Calculated properties

1. khatyrkite (Al2Cu): PET-OMat-S (machine-learned potential) energy of formation -0.1 eV/atom; vs measured: formation enthalpy -40.2 kJ/mol (θ)
2. RuCu8 (I4/mmm, no. 139): MACE-MPA-0 (machine-learned potential) energy of formation 0.1 eV/atom
3. TlCuS (P4/nmm): rVV10 energy of formation -0.3 eV/atom; vs measured: formation enthalpy -88.31 kJ/mol, or -0.3051 eV/atom (298 K, EMF of cells with a Cu+ solid electrolyte)
4. Sn3AsTe2 (C2/m): DFT-HSE06 (remark: doubtful: it includes the strain energy of another functional's geometry) energy of formation -0.1 eV/atom
5. Hf2BC3 (Imm2, no. 44): DFT-PBEsol energy of formation -0.2 eV/atom
6. ordered In0.125Ga0.375Al0.5As (C2, no. 5): PET-OMAD-S (machine-learned potential) energy of formation -0.3 eV/atom
7. Ba3SrCu2Si4O14 (Cm): DFT-PBEsol energy of formation -2.6 eV/atom
8. InGa2V3C3Ge3, 2D slab: MS2 (remark: doubtful: it includes the strain energy of another functional's geometry) energy of formation 0.3 eV/atom